Simulation summary

compound & symmetry & case & theory & remark & result & experiment \\
\hline
TiAl4C4 & P-3m1 & - & DFT (r2SCAN) & - & E_f -0.33 eV atom⁻¹ & - \\
Ac3GeS2 & Pmma & (001) surface & DFT (r2SCAN) & - & electron work function 1.79 eV & - \\
AgHfTe & P4/nmm & - & DFT (r2SCAN) & - & cell volume per atom 22.1 Å³/atom & - \\
Ge2MoO6 & C2/c & (100) face & r²SCAN+U & - & γ_surf 0.63 J m-2 & - \\
Hg5Ga6O14 & Cmc21 & - & hybrid DFT (HSE06) & - & calculated bandgap energy 1.54 eV & - \\
Mg11HfBeSi11As24 & P1 & (12-2) face & DFT (r2SCAN) & - & γ_surf 0.75 J m-2 & - \\
Ru5ZnAl7 & Cmmm & - & DFT (r2SCAN) & - & net magnetization 0.00 μB per atom & - \\
CuBe2AlS4 & Pc & - & hybrid DFT (HSE06) & - & calculated minimum direct energy gap 4.07 eV & - \\
YGe3 & Cmcm & (111) face & DFT (LDA) & - & electron work function 3.91 eV & - \\
BaCu & P6_3/mmc & - & r²SCAN+rVV10 & - & crystallographic density Dx 4.79 g/cm³; cohesion energy 3.20 eV atom⁻¹; total DOS at the Fermi energy 0.513 per eV per atom & - \\
AlTa4S8 & R3m & - & DFT (r2SCAN) & the magnetic order is undecided & net magnetization 0.08 μB per atom & - \\
Ru4Ta3O14 & P4_2/mnm & (100) face & DFT (r2SCAN) & - & γ_surf 1.53 J m-2 & - \\
Sc2MoSi2 & P4/mbm & - & DFT-PBEsol & - & shear modulus 93 GPa; tensile modulus 226 GPa & - \\
Ca4MgTe3Se2 & Immm & - & DFT (r2SCAN) & - & static permittivity εs in the screened Coulomb potential of a point charge 15.6 & - \\
titanite-type CaSi2O5 & C2/c & - & r²SCAN+rVV10 & - & crystallographic density Dx 3.67 g/cm³; ΔE vs. competing phases 34 meV per atom; cohesion energy 6.45 eV atom⁻¹ & - \\
gurimite (barium orthovanadate) & - & - & DFT (r2SCAN) & - & compression modulus 79 GPa & - \\
Ac2PtSn6 & Cmmm & - & DFT (r2SCAN) & - & shear modulus 28 GPa; tensile modulus 73 GPa & - \\
tungsten(IV) oxide & Pbcn & - & r²SCAN+U & - & cell volume per atom 11.7 Å³/atom & WO2 (P21/c): volume = 11.09 Å³/atom (diffraction) \\
strontium yttrium tantalate & P2_1/c & (112) face & DFT (r2SCAN) & - & γ_surf 1.26 J m-2 & - \\
Cr3ZnN & P-4m2 & - & DFT (r2SCAN) & - & crystallographic density Dx 6.24 g/cm³; ΔE vs. competing phases 73 meV per atom; cohesion energy 3.65 eV atom⁻¹; total DOS at the Fermi energy 0.29 per eV per atom & - \\
NiIrGe2 & P2_1/c & - & DFT (r2SCAN) & - & shear modulus 88 GPa; tensile modulus 227 GPa & - \\
zinc fluosilicate & R-3 & - & hybrid DFT (HSE06) & - & calculated bandgap energy 8.62 eV & - \\
Co4Zn3Ga7 & P63/mmc & - & r²SCAN+rVV10 & - & E_f -0.11 eV atom⁻¹ & - \\
Sc2CoGa & Fm-3m & (331) face & DFT (r2SCAN) & - & electron work function 3.75 eV & - \\